First-principles data

| Crystal | Space group | Functional | Remark | Result | measured |
|---|---|---|---|---|---|
| perovskite KMgF3 | Pm-3m | r2SCAN+rVV10 | - | volume 12 Å³ per atom | volume = 12.70 Å³/atom (diffraction) |
| At1 N1 Th1 | P4/nmm | hybrid DFT (HSE06) | - | theoretical band-gap energy 3.6 eV | - |
| Li–O center in Ga₂₂In₁₄N₃₆ (layer thickness 10 nm) | - | VASP (PBE+U) | - | defect energy level relative to the valence band maximum 0.6923 eV; electron-capture barrier energy 0.198 eV; log10 of the Shockley–Read–Hall lifetime -7.11 s; log10(IQE) at J = 10 A cm⁻² 1.57 % | - |
| Po4 Sc1 Te2 Zr2 | C2/m | r2SCAN+rVV10 | - | volume 32 Å³ per atom | - |
| Cd1 F4 Nd4 S5 | P4/nmm | DFT (PBEsol) | 4f moments left out | net spin moment 0.0 Bohr magnetons per atom | - |
| Bi1 Ge1 La1 O6 | P312 | hybrid DFT (HSE06) | - | theoretical minimum vertical gap between the valence and conduction bands 3.75 eV | - |
| La1 Sn1 Zr1 | I4/mmm | r2SCAN+rVV10 | - | formation enthalpy -0.7 eV per atom | - |
| Ba1 N3 Th2 | P3̄m1 | DFT (r2SCAN) | - | formation enthalpy -1.5 eV per atom | - |
| (2/3 ML Sb + 1/3 ML H)/Ge(111) under an applied strain of +0.7% | - | DFT (PBEsol) | counted from the hydrogen-terminated face | surface stress increment -0.500 N/m | - |
| (010)-oriented Al2 Ni1 Tb1 surface | Cmcm | RPBE | on (010), nearest to Al | DFT-RPBE N₂ dissociation barrier relative to the adsorbed molecule 0.50 eV; RPBE dissociative adsorption energy of N₂ (adjacent fragments) -1.80 eV | - |
| NaMgH3 | R-3c | DFT (r2SCAN) | - | crystallographic density Dx 1.51 g cm⁻³; decomposition energy (negative if stable) -13 meV per atom; cohesive energy Ec 2.25 eV per atom | - |
| Al1 Au1 K1 P1 | P3m1 | DFT (r2SCAN) | - | crystallographic density Dx 4.66 g cm⁻³; decomposition energy (negative if stable) 269 meV per atom; cohesive energy Ec 3.17 eV per atom | - |